Simulation summary

We ran DFT-PBE on ordered AlP0.5As0.5 (P3m1, #156) (-2.4% biaxial strain in the (11-20) plane) and found that its theoretical smallest direct gap is 1.639 eV.
When cassiterite (SnO2) (started as Pnnm) is calculated with DFT-PBE, the theoretical smallest direct gap is 0.783 eV. In the lab, it shows a band gap of 3.7 eV (rutile).
We ran DFT-PBEsol on rock-salt KCl (Fm-3m) (at 8 GPa) and found that its theoretical smallest direct gap is 5.993 eV. Experimentally, KCl (rock-salt, Fm-3m) at ambient pressure has a band gap of 8.5 eV (approximate).
We ran SCAN on zinc-blende CdSe (F-43m) and found that its theoretical smallest direct gap is 0.926 eV. Experimentally, it has a band gap of 1.7 eV (zincblende, 300 K).
We ran rSCAN on VFeP (F-43m, #216) and found that its theoretical smallest direct gap is 1.229 eV.
When rocksalt SrO (-2% biaxial strain in the (001) plane) is calculated with HSE06@PBE, the theoretical smallest direct gap is 4.960 eV. As measured, SrO (Fm-3m) has a smallest direct gap of 5.79 eV (at X, at an unstated temperature, by optical measurements, on a single crystal).
We ran DFT-PBE on Al3P2As (I-4m2, #119) and found that its theoretical smallest direct gap is 1.860 eV.
When MgGeN2 (P3m1) (+1.5% biaxial strain in the (0001) plane, other dimensions held) is calculated with PBEsol+SOC (remark: doubtful: the gap is so narrow that the bands may be crossed or inverted), the theoretical smallest direct gap is 0.038 eV. As measured, MgGeN2 (Pna21) has a band gap of 4.28 eV (film, optical transmittance).
We ran PBE0@PBE on rock-salt CaS (Fm-3m) (+0.8% biaxial strain in the (111) plane) and found that its theoretical smallest direct gap is 5.099 eV. When unstrained CaS (Fm-3m) is measured, the smallest direct gap is 5.34 eV.
We ran GW (G0W0@PBEsol) on ordered ZnSe0.5Te0.5 (P-4m2, #115) and found that its theoretical smallest direct gap is 1.754 eV. Measurements on ZnSe0.5Te0.5 (alloy, F-43m) find a band gap of 2.12 eV.
We ran HSE06@PBE on rocksalt CdS (Fm-3m, #225) and found that its theoretical smallest direct gap is 2.921 eV. In experiments on CdS (P63mc), the band gap is 2.4 eV (295 K).
When zinc-blende ZnS (F-43m) is calculated with PBE+D3, the theoretical smallest direct gap is 2.362 eV. Measurements on it find a band gap of 3.66 eV (β).
When cubic perovskite KTaO3 (-3.6% biaxial strain in the (001) plane, other dimensions held) is calculated with SCAN, the theoretical smallest direct gap is 3.302 eV. Measurements on unstrained KTaO3 (Pm-3m) find a smallest direct gap of 4.35 eV (single crystal, spectroscopic ellipsometry).
When RbH (Fm-3m) (on the lattice of KH) is calculated with AM05, the theoretical smallest direct gap is 2.642 eV.
When wurtzite ZnTe (P63mc, #186) (at 3 GPa) is calculated with PBEsol+D3(BJ)+SOC, the theoretical smallest direct gap is 1.192 eV. Measurements on ZnTe (P63mc) find a band gap of 2.3 eV (nanostructure, micro-photoluminescence of single nanowires at room temperature).
When rocksalt BaSe (+1% biaxial strain in the (001) plane) is calculated with HSE06@PBE, the theoretical smallest direct gap is 2.961 eV. Experiment gives unstrained BaSe (NaCl type, Fm-3m) a smallest direct gap of 3.66 eV (single crystal, 2 K, direct gap at X point).
When ZnSiN2 (P3m1, #156) (at 1.5 GPa) is calculated with GW (G0W0@PBE), the theoretical smallest direct gap is 2.028 eV.
When InSc2N3 (P3m1, #156) is calculated with GLLB-SC, the theoretical smallest direct gap is 3.016 eV.
We ran HSE06@PBE on rock-salt MgS (Fm-3m) (+1.5% shear strain between [110] and [001]) and found that its theoretical smallest direct gap is 4.878 eV.
We ran GFN1-xTB (tight binding) on 2H-SiC (P63mc) (+3% biaxial strain in the (0001) plane, other dimensions held) and found that its theoretical smallest direct gap is 4.263 eV. In the lab, unstrained SiC (cubic, F-43m) shows a smallest direct gap of 6.0 eV (300 K).
When KNO3 (R3m) (at 4 GPa) is calculated with GW (G0W0@PBE), the theoretical smallest direct gap is 6.855 eV.
We ran HSE06@PBE on rutile ZnF2 (P42/mnm, #136) (at 6 GPa) and found that its theoretical smallest direct gap is 6.181 eV. Experiment gives ZnF2 (P42/mnm) at ambient pressure a band gap of 7.0 eV.
We ran DFT-HSE06 on Al2GaN3 (P-3m1, #164) and found that its theoretical smallest direct gap is 5.545 eV. As measured, Al2GaN3 (alloy, P63mc) has a band gap of 4.87 eV (film, optical transmittance and reflectance).
When rock-salt CaO (Fm-3m) (+1.5% uniaxial strain along [001]) is calculated with DFT (LDA), the theoretical smallest direct gap is 3.822 eV. As measured, unstrained CaO (NaCl type, Fm-3m) has a smallest direct gap of 6.88 eV (single crystal, 2 K, direct gap at X point).
When HGaO2 (Pnnm, #58) (on the lattice of HAlO2) is calculated with HSE06@PBE, the theoretical smallest direct gap is 6.487 eV. Experiment gives HGaO2 (α, orthorhombic, Pnma) an optical gap of 5.27 eV (direct allowed, sol-gel film on quartz annealed at 300 C, UV-VIS absorption).
We ran optB86b-vdW on AlN (F-43m) and found that its theoretical smallest direct gap is 4.143 eV. Experimentally, AlN (F-43m) has a smallest direct gap of 5.93 eV (film, spectroscopic ellipsometry).
We ran GW (G0W0@PBE) on B3 ZnO (+1% uniaxial strain along [001]) and found that its theoretical smallest direct gap is 1.795 eV. As measured, unstrained ZnO (zinc blende, F-43m) has a band gap of 3.27 eV.
We ran DFT-PBEsol on wurtzite GaN (P63mc) (-0.75% biaxial strain in the (0001) plane) and found that its theoretical smallest direct gap is 1.932 eV. As measured, unstrained GaN (hexagonal, P63mc) has a band gap of 3.4 eV.
When cubic Na2S (-1% biaxial strain in the (001) plane) is calculated with DFT (LDA), the theoretical smallest direct gap is 2.589 eV.
When AlSb (F-43m) (+0.5% biaxial strain in the (001) plane) is calculated with PBE0, the theoretical smallest direct gap is 2.976 eV. Experimentally, unstrained AlSb (zincblende, F-43m) has a smallest direct gap of 2.4 eV.
We ran DFT-PBEsol on BeZn2S3 (P3m1, #156) (+3% biaxial strain in the (10-10) plane, other dimensions held) and found that its theoretical smallest direct gap is 2.347 eV.
We ran GW (G0W0@PBE) on rocksalt NaBr (Fm-3m, #225) (at 6 GPa) and found that its theoretical smallest direct gap is 7.230 eV. In the lab, NaBr (rock-salt, Fm-3m) at ambient pressure shows a band gap of 7.5 eV (approximate).